Simulation summary

formula; space group; lab value; theory; remark; mean atomic volume [Å³/atom]
alpha-cristobalite SiO₂; P4₁2₁2; volume = 14.40 Å³/atom (338 K, diffraction); SevenNet-l3i5 (machine-learned potential); -; 15.4
cubic In₄P₃N; P-43m; -; PET-MAD-S 1.6 (machine-learned potential); -; 22.8
cubic Te; Pm-3m; Te (P3221): volume = 33.77 Å³/atom (diffraction); GGA-PBE; -; 32.5
CsSrBr2Cl; Pm; -; rev-vdW-DF2; -; 40.3
trigonal SrAs₂O₆; P-31m; -; GGA-PBEsol; -; 12.7
fcc Co; -; volume = 11.13 Å³/atom (291 K, diffraction); GGA-PBE; -; 10.9
Mg4In8Sb3As; Cm; -; GGA-PBEsol; -; 25.0
ferroelectric NbLiO₃; -; volume = 10.62 Å³/atom (293 K, diffraction); GGA-PBEsol; -; 10.5
hexagonal diamond Si; P63/mmc; Si (Fd-3m): volume = 20.02 Å³/atom (298 K, diffraction); GGA-PBEsol; -; 20.0
trigonal Al₆As₂PSb₃; P31m; -; PET-MAD-S 1.6 (machine-learned potential); -; 25.7
trigonal MnCdTe₂; P-3m1; -; MACE-MPA-0 (machine-learned potential); not the ground state; 27.1
monoclinic VTiNb₂O₈; Cm; -; LDA; -; 12.3
SrPdPtAs2; P4/nmm; -; PET-OMat-S (machine-learned potential); -; 20.5
monoclinic Sn₄GeCSi₁₀; Cm; -; SevenNet-0 (machine-learned potential); -; 22.1
tetragonal SnF₂; -; SnF2 (P212121): volume = 18.11 Å³/atom (diffraction); PET-MAD-S 1.6 (machine-learned potential); -; 18.0
monoclinic TaAlO₄; P2/c; TaAlO4 (C2/m): volume = 11.73 Å³/atom (diffraction); GGA-PBEsol; -; 10.1
tetragonal Si₃CGe₂; I-4m2; -; PET-OMat-S (machine-learned potential); -; 17.4
In3Ga5Se8; Cm; -; PET-OMAD-S+D3(BJ) (machine-learned potential); -; 24.6
monoclinic AlGa₂As₂Sb; Cm; -; GGA-PBE; -; 25.7
tetragonal BiInCs₂Br₅Cl; I4mm; -; PET-OMat-S (machine-learned potential); -; 42.3
rocksalt PbSe; -; volume = 28.71 Å³/atom (diffraction); SevenNet-0 (machine-learned potential); -; 30.1
trigonal In₂AlB₃N₆; P31m; -; GGA-PBEsol; -; 9.6
rhombohedral ordered Na₀.₅Li₀.₅NbO₃; R3; -; GGA-PBEsol; -; 11.3
orthorhombic PtIrGeSi; Pmn2₁; -; MACE-MPA-0 (machine-learned potential); -; 15.6